Calculated properties

* orthorhombic Ti2TaGe6 (C222), Si_Ge center (next to 5 Ge, 1 Ta and 4 Ti), substituted fraction x = 1/24: r2SCAN density of states within about 0.4 eV of the Fermi energy 0.322 states/eV per atom
* trigonal SrPtPdO6 (P312): HSE06 theoretical bandgap 0.00 eV
* rhombohedral TaSe2 (tantalum diselenide) (R-3m), ultrathin sheet, 3L: vdW-DF2 work function 5.08 eV [lab value: TaSe2 (P63/mmc): work function = 5.5 eV (film, 4 layers, in-situ ultraviolet photoemission)]
* monoclinic Ca2GaAl2 (C2/m): rMGGAC density of states within about 0.4 eV of the Fermi energy 0.382 states/eV per atom
* monoclinic Hg3Mg6Se4S2Te3 (Cm): PET-OMat-S (machine-learned potential) ΔHf -0.84 eV/atom
* CrAl (P4/nmm), (101) surface, 10.6 Å film: LDA (remark: doubtful: it includes the strain energy of another functional's geometry) surface energy 2.72 J/m^2
* monoclinic In3Ga2Al3As8 (Cm), Sn_Ga center (site 1 of 2), substituted fraction x = 1/6: r2SCAN (remark: doubtful) substitution energy E_sub 1.23 eV
* triclinic Cu2Mo2O7 (P-1): PBEsol ΔHf -1.53 eV/atom
* tetragonal MgZrSb (001) surface (P4/nmm), film thickness 14.7 Å: LDA (remark: doubtful: it includes the strain energy of another functional's geometry) surface energy 0.73 J/m^2
* tetragonal Rh5Pt (110) surface (P4/mmm), film thickness 5.7 Å: MS0 density of states within about 0.2 eV of the Fermi energy 1.482 states/eV per atom
* monoclinic PbGe2F6 (C2/m): DSH theoretical largest energy gap near the Fermi level 5.831 eV, theoretical HOMO-LUMO energy gap ΔEHL 5.831 eV
* rhombohedral IrNi2AgO6 (R3): r2SCAN (remark: doubtful) density of states within about 0.4 eV of the Fermi energy 0.565 states/eV per atom, spin polarization near the Fermi level 5.22 %, max. atomic spin moment ms 1.437 μ_B
* trigonal Hf2TaS5Te (P3m1), neutral Hf_Ta center, 36 atoms per supercell: HSE06+D3(BJ) (remark: doubtful) density of states within about 0.4 eV of the Fermi energy 0.236 states/eV per atom
* tetragonal Ni5Cu (110) surface (P4/mmm), film thickness 3.5 Å: PBEsol+SOC work function 5.07 eV
* cubic Be6NiO8 (Fm-3m): PBEsol compression modulus 219 GPa
* WMoS4, ultrathin sheet: HSE06 ionization energy 6.23 eV